Calculated properties

compound  symmetry  system  experimental value  method  remark  result
ordered Sr0.5Ca2.5Mg2  P4/mmm  -  -  SevenNet-l3i5 (machine-learned potential)  -  bulk modulus K 21 GPa
NiBiO4 (100)  I4_1md  t_film = 10.0 Å  -  GGA-PBEsol  -  average DOS within approximately ±0.2 eV of the Fermi level 0.438 states/eV per atom; DOS spin polarization near EF -30.29 %; largest local spin magnetic moment μ_spin 0.671 μB
Fe3Al5  P4/mmm  (110) surface, 4.1 Å film  -  HSE  -  calculated band gap 0.00 eV
LaPt4Zn6  P-6m2  neutral Pt vacancy (10-fold site), 33-atom supercell, elemental reference states  -  r2SCAN+SOC  doubtful: it includes the strain energy of another functional's geometry  formation energy E_f 2.03 eV
chalcopyrite CuInSe2  I-42d  -  shear modulus = 21.81 GPa (polycrystal, 295 K, from pulse-echo speeds of sound), Young's modulus = 68.8 GPa (chalcopyrite, ultrasound)  GGA-PBEsol  -  VRH shear modulus G 22.77 GPa; Young's modulus (Voigt–Reuss–Hill average) 60.99 GPa; second-order elastic constant C11 81.07 GPa; second-order elastic constant C12 54.15 GPa; second-order elastic constant C13 54.31 GPa; second-order elastic constant C33 81.87 GPa
W3P  C2  substitutional Te on the P site, 1 in every 8 substituted  -  GGA-PBEsol  -  energy of substitution 4.63 eV
Ti5Se4  I4/m  substitutional Li on the Ti site (12-fold site), 10% Li doping  -  r²SCAN  -  cell parameter a 9.608 Å; unit cell dimension c 3.544 Å; avg. dopant–NN distance (12 neighbors) 2.787 Å; change in average atomic volume -0.127 %
Cu2HgGeTe3S  Cm  -  -  r²SCAN  -  density 6.432 g/cm^3; average nearest-neighbor distance 2.450 Å; cell parameter a 8.505 Å; b 8.539 Å; unit cell dimension c 7.136 Å; ∠(a, c) of the conventional cell 125.7 °
ordered Mg0.125Cd0.5Zn0.375S  P3m1  substitutional In on the Zn site (site 3 of 3), 16.7% In doping  -  r²SCAN  doubtful: the moment doesn't fit the electron count, so bands are partly filled on this k-mesh  calculated width of the largest electronic gap close to EF 0.698 eV; calculated energy gap between occupied and unoccupied states 0.000 eV
Co2PtNi  P4/mmm  neutral Pt vacancy, 32-atom supercell, elemental reference states  -  GGA-PBEsol  -  formation energy E_f 2.56 eV
ordered W0.5Mo0.5Si2C3  P3m1  substitutional B on the Si site (site 1 of 4), 1 in every 16 substituted  -  BEEF-vdW  -  average DOS within approximately ±0.4 eV of the Fermi level 0.314 states/eV per atom
Ba2CuZn  Amm2  (010) surface, 14.0 Å film  -  HSE  doubtful: it includes the strain energy of another functional's geometry  E_surf 0.43 J/m2
PtCu3  Pm-3m  substitutional Pb on the Pt site, 1 in every 8 substituted  -  GGA-PBEsol  -  energy of substitution 1.17 eV
Zr3C2Sn MAX phase  -  neutral C vacancy, simulation box of 36 atoms  -  SG4  -  average DOS within approximately ±0.4 eV of the Fermi level 0.367 states/eV per atom
SnO2  Pnma  (001) surface, 5.6 Å film  SnO2 (rutile, P42/mnm): ionisation energy = 8.5 eV  HISS  -  IP 9.66 eV
TiNiAl2  P3m1  substitutional Pt on the Ni site, 1 in every 9 substituted  -  GGA-PBEsol  -  energy of substitution -1.07 eV